First-principles data

Q: What does r2SCAN meta-GGA give for Al2Pt2Ba in I4/mmm (on the lattice of BaPt2Zn2)?
A: The phonon-limited resistivity at 300 K is 20 μΩ cm.

In the lab, SiO2 (P3121) shows a volume of 12.58 Å³/atom (diffraction).
Q: What does r2SCAN meta-GGA give for β-cristobalite silica in I-42d?
A: The volume is 15 Å³/atom.